Simulation summary

According to DFT (PBEsol), the (100) surface of CaAg2Ga [Pnma] (7.7 Å film) (remark: doubtful) has a density of states within about 0.2 eV of the Fermi level of 0.463 states/eV per atom. According to DFT (PBEsol), a Ca dopant on a Na site (Ca_{Na}) in orthorhombic RbNa₂AuO₂ [Pnnm, no. 58] (on 1 of 16 sublattice sites) (remark: doubtful) has a net spin moment of the cell of 0.249 μB and a largest spin moment on one atom of 0.006 μB. According to r2SCAN+D3(BJ)-ATM, a Ge dopant on a C site (Ge_{C}) (site 1 of 4) in monoclinic ordered Sn₀.₁₂₅Si₀.₈₇₅C [C2, no. 5] (on 1 of 24 sublattice sites) (remark: doubtful: the cell isn't fully relaxed) has a substitution energy of 3.71 eV. At the DFT (LDA) level, monoclinic TiBrClI [P2₁/m, no. 11] (remark: doubtful: it includes the strain energy of another functional's geometry) shows an energy of mixing from TiBr2I and TiCl2I in the Cmcm structure of -3.137 meV/atom. According to DFT (PBEsol), WCo [P63/mmc] has a formation energy of -0.05 eV per atom. According to DFT (PBEsol), a neutral Cu monovacancy (V_{Cu}) in orthorhombic CsCuBr₃ [C222₁, no. 20] (40-site supercell) (remark: doubtful) has a net spin moment of the cell of 0.365 μB and a largest spin moment on one atom of 0.319 μB. According to PBEsol+DMFT, a neutral Ti monovacancy (V_{Ti}) (site 1 of 2) in orthorhombic NbWTi₂O₈ [Cmm2, no. 35] (24-site supercell) has a largest lasting moment of a d shell in the paramagnet of 0.093 μB and a largest instantaneous moment of a d shell of 1.197 μB. At the DFT (PBEsol) level, the cubic TiMo₃ (110) surface [Fm3̄m, no. 225] (film thickness 6.6 Å) shows a surface energy of 2.94 J/m². At the DFT (r2SCAN) level, a neutral interstitial Xe atom (Xeᵢ) in tetragonal Ca₂Ir₃AuGe₄ [P4̄m2, no. 115] (30-atom cell, chemical potentials of the pure elements) (remark: doubtful) shows a formation energy of 7.37 eV. According to DFT (r2SCAN), a neutral Pd monovacancy (V_{Pd}) in trigonal BaLaPd₂Sb₂ [P3̄m1, no. 164] (24-site supercell) has a mean outward shift of the defect site's first shell of neighbours of -0.005 Å and a largest shift of a host atom of 0.030 Å. At the AM05 level, Pd substituting for Li (3-fold site) in Li2O [Pnma] (6.25% Pd) shows a net spin moment of the cell of 1 μB and a largest spin moment on one atom of 0.591 μB. At the MS0 level, As substituting for Te in Ag3VTe4 [P-43m] (1 in 16) (remark: doubtful: it includes the strain energy of another functional's geometry) shows a substitution energy of 0.82 eV. According to DFT (LDA), orthorhombic Ir₆Rh₆Ti₃Al [Fmm2, no. 42] has a density of states within about 0.4 eV of the Fermi level of 0.843 states/eV per atom. According to hybrid DFT (HSE06), tetragonal TiTe₄ [P4/mcc, no. 124] has a volume of 29.4 Å³ per atom. According to v2-sregTM, a 2D form of orthorhombic TaTe₅ [Cmcm, no. 63] (N = 2 layers) has a density of states within about 0.2 eV of the Fermi level of 0.439 states/eV per atom. At the hybrid DFT (HSE06) level, the A15 Fe (001) surface [Pm3̄n, no. 223] (film thickness 11.6 Å) (remark: doubtful: it includes the strain energy of another functional's geometry) shows a surface energy of 2.01 J/m². In the lab, Fe (δ, Im-3m) shows a mean surface energy of 1.91 J/m² (at melting point, in argon, zero creep). At the DFT (r2SCAN) level, the monoclinic Li₂NiO₃ (010) surface [C2/m, no. 12] (film thickness 4.2 Å) shows a largest spin moment on one atom of 1.850 μB. According to HLE16, a (100)-oriented slab of Rb₂NiH₄ (approximately 9 Å thick, indexed in the ordered unit cell, with Cl on the outermost H sites) has an ionization potential of 6.93 eV. According to PET-MAD-S 1.6+D3(BJ) (machine-learned potential), chalcopyrite LiGaSe₂ has a volume of 22.9 Å³ per atom. Measurements on LiGaSe2 (Pna21) find a volume of 22.98 Å³/atom (diffraction). At the hybrid DFT (HSE06) level, a neutral Fe monovacancy (V_{Fe}) in huntite-type LaFe₃B₄O₁₂ (40-atom cell, chemical potentials of the pure elements) (remark: not the ground state; doubtful: it includes the strain energy of another functional's geometry) shows a formation energy of 11.00 eV. According to DFT (PBEsol), wurtzite-derived Zn₂PN₃ has a bulk modulus of 192 GPa. At the rev-vdW-DF2 level, a (101̄0)-oriented slab of Hf₆CuTe₂ (approximately 13 Å thick, indexed in the ordered unit cell, with Sn on the outermost Hf sites) shows a density of states within about 0.2 eV of the Fermi level of 0.598 states/eV per atom. At the HISS level, the tetragonal Cr₂CoB₂ (101) surface [P4/mbm, no. 127] (film thickness 7.8 Å) (remark: doubtful: it includes the strain energy of another functional's geometry) shows a surface energy of 2.86 J/m². According to DFT (LDA), a neutral P-on-Ga antisite (P_{Ga}) (site 7 of 7) in monoclinic Ga₇P₂As₄Sb [Cm, no. 8] (42-site supercell) has a theoretical gap between filled and empty levels of 0.000 eV. At the hybrid DFT (HSE06) level, orthorhombic Ti₆Ir₅ [Cmmm, no. 65] shows a density of states within about 0.4 eV of the Fermi level of 0.590 states/eV per atom. According to DFT (r2SCAN), a neutral P monovacancy (V_{P}) in rhombohedral BaHfP₂ [R3̄m, no. 166] (28-site supercell) has a density of states within about 0.4 eV of the Fermi level of 0.319 states/eV per atom. At the PET-OMat-S (machine-learned potential) level, monoclinic Zr₄Zn₂S [C2/m, no. 12] shows a volume of 19.6 Å³ per atom. According to hybrid DFT (HSE06), the rhombohedral CoNiSn₄ (112̄0) surface [R3̄m, no. 166] (film thickness 4.3 Å) has a density of states within about 0.2 eV of the Fermi level of 0.376 states/eV per atom. At the hybrid DFT (HSE06) level, monoclinic ordered K₀.₅Rb₀.₅CdIrCl₆ [C2, no. 5] shows a density of 3.625 g/cm³, a mean distance to the nearest neighbour of 2.481 Å, a lattice constant a of 15.63 Å, a lattice constant b of 11.38 Å, a lattice constant c of 6.572 Å and a β of the conventional cell of 114.8 °. At the hybrid DFT (HSE06) level, an Al dopant on a Hg site (Al_{Hg}) in a sheet of HgI₂ (on 1 of 8 sublattice sites) (remark: doubtful: the k-mesh, or the interpolation on it, may be too coarse) shows a work function of 4.87 eV. At the r2SCAN+rVV10 level, the (110) surface of NaFeGe2O6 [C2/c] (13.1 Å film) (remark: not the ground state) shows an ionization potential of 6.93 eV. At the DFT (r2SCAN) level, the monoclinic ordered Zr₀.₅Ti₀.₅MoC₂ (010) surface [C2/m, no. 12] (film thickness 6.2 Å) shows a mean distance to the nearest neighbour of 2.038 Å, a distance between the film's outermost nuclei of 4.726 Å and a shortest distance between two atoms of 1.949 Å.